Computed values

Q: What does PET-MAD-S 1.6 (machine-learned potential) give for tetragonal NiCoSi4 (space group P4/mmm, no. 123) (-0.75% [001] uniaxial strain)?
A: The mean atomic volume is 12.6 A^3/atom.

Task: estimate the rigid-ion Morse (force field) result for monoclinic Al4SrO7 (space group C2/c, no. 15) (-2.4% [100] uniaxial strain).
Answer: mean atomic volume 12.4 A^3/atom
In experiments on unstrained Al4SrO7 (C2/c), the volume is 13.03 Å³/atom (diffraction).

Q: What does DFT-PBE give for hexagonal Hg2AsF (space group P-6m2, no. 187) (ε_biax = +1.5% in the (0001) plane)?
A: The mean atomic volume is 25.2 A^3/atom.

Q: What does DFT-PBE give for CsCl-type RbF?
A: The mean atomic volume is 20.6 A^3/atom.
As measured, RbF (Fm-3m) has a volume of 22.43 Å³/atom (diffraction).

Q: What does PET-OMat-S (machine-learned potential) give for C54 TiSi2 (space group Fddd) (-1% uniaxial strain along [010])?
A: The mean atomic volume is 14.0 A^3/atom.
When unstrained TiSi2 (Fddd) is measured, the volume is 14.14 Å³/atom (diffraction).

Q: What does PBE+U give for Sr2CuFe2O5 (space group Immm)?
A: The mean atomic volume is 13.3 A^3/atom.

Q: What does Stillinger-Weber (force field) give for monoclinic ZnHgS2 (space group Cm, no. 8) (+3% [010] uniaxial strain)?
A: The mean atomic volume is 22.6 A^3/atom.

Task: estimate the PET-OMat-S (machine-learned potential) result for cubic Mn4LiNaS8 (space group F-43m, no. 216) (ε_biax = -0.5% in the (110) plane).
Answer: mean atomic volume 18.5 A^3/atom

Task: estimate the RPBE result for LiCaSn2 (space group F-43m).
Answer: mean atomic volume 27.9 A^3/atom

Task: estimate the DFT-r2SCAN result for wurtzite InSb (space group P63mc, no. 186) (ε_biax = -2% in the (0001) plane).
Answer: mean atomic volume 34.2 A^3/atom
In experiments on unstrained InSb (F-43m), the volume is 33.85 Å³/atom (diffraction).

Task: estimate the EAM (force field) result for tetragonal PdCoFe2 (space group P4/mmm, no. 123) (ε_biax = -2.4% in the (001) plane).
Answer: mean atomic volume 12.3 A^3/atom

Q: What does DFT-PBE give for trigonal Bi8Se3S (space group P3m1, no. 156)?
A: The mean atomic volume is 31.4 A^3/atom.

Task: estimate the MACE-MPA-0 (machine-learned potential) result for GeTiO3 (space group Amm2).
Answer: mean atomic volume 12.5 A^3/atom

Task: estimate the DFT-PBEsol result for orthorhombic W4Ta (space group Fmmm, no. 69).
Answer: mean atomic volume 16.0 A^3/atom

Q: What does DFT (LDA) give for hexagonal GeC (space group P63/mmc, no. 194) (at 2 GPa)?
A: The mean atomic volume is 14.7 A^3/atom.

Task: estimate the DFT-PBE result for ThCr2Si2-type Ni2LaAs2 (at 1.5 GPa).
Answer: mean atomic volume 17.3 A^3/atom

Q: What does DFT (LDA) give for B1 YS?
A: The mean atomic volume is 19.7 A^3/atom.
In the lab, YS (Fm-3m) shows a volume of 20.65 Å³/atom (diffraction).

Q: What does GFN1-xTB (tight binding) give for trigonal SnGe3 (space group P-3m1, no. 164) (ε_biax = +1.5% in the (0001) plane)?
A: The mean atomic volume is 26.8 A^3/atom.

Q: What does MS2 give for tetragonal TaLi2AsO6 (space group P4/m, no. 83)?
A: The mean atomic volume is 10.2 A^3/atom.

Task: estimate the rigid-ion Morse (force field) result for trigonal Zn5MgO6 (space group P31m, no. 157) (ε_biax = -1% in the (10-10) plane).
Answer: mean atomic volume 11.6 A^3/atom

Q: What does PBE+D3(BJ) give for trigonal TiPBr (space group P3m1, no. 156) (ε_biax = -1.5% in the (0001) plane)?
A: The mean atomic volume is 20.2 A^3/atom.

Q: What does DFT-PBEsol give for orthorhombic Al2YLaO6 (space group Imm2, no. 44) (-3% [001] uniaxial strain)?
A: The mean atomic volume is 10.3 A^3/atom.

Task: estimate the SevenNet-0 (machine-learned potential) result for orthorhombic IrTiSi (space group Pnma, no. 62) (+3.6% [010] uniaxial strain).
Answer: mean atomic volume 14.8 A^3/atom

Q: What does MACE-MPA-0+D3(BJ) (machine-learned potential) give for monoclinic ZnSnCd2O4 (space group Pm, no. 6) (ε_biax = -1.2% in the (001) plane)?
A: The mean atomic volume is 14.9 A^3/atom.

Task: estimate the PET-OMAD-S (machine-learned potential) result for orthorhombic BAlAsSb (space group Pmm2, no. 25) (+1% [010] uniaxial strain).
Answer: mean atomic volume 20.4 A^3/atom

Task: estimate the DFT-PBE result for PbSi2Ge3 (space group P3m1).
Answer: mean atomic volume 25.4 A^3/atom

Q: What does DFT-PBE give for rhombohedral ZnCdS2 (space group R3m, no. 160)?
A: The mean atomic volume is 23.1 A^3/atom.

Q: What does SevenNet-0 (machine-learned potential) give for trigonal ZnCd3Se2Te2 (space group P3m1, no. 156) (-4.5% [0001] uniaxial strain)?
A: The mean atomic volume is 31.0 A^3/atom.

Q: What does PET-OMat-S (machine-learned potential) give for hexagonal Ge3Sb4 (space group P63/m, no. 176)?
A: The mean atomic volume is 34.1 A^3/atom.

Q: What does DFT-PBE give for bcc Ti?
A: The mean atomic volume is 17.3 A^3/atom.
As measured, it has a volume of 17.68 Å³/atom (298 K, diffraction).

Q: What does DFT-PBEsol give for monoclinic Ge3Si3N8 (space group C2, no. 5) (ε_biax = +1.5% in the (100) plane)?
A: The mean atomic volume is 10.6 A^3/atom.

Task: estimate the SevenNet-l3i5 (machine-learned potential) result for rhombohedral GaIn2AlO6 (space group R3, no. 146).
Answer: mean atomic volume 11.0 A^3/atom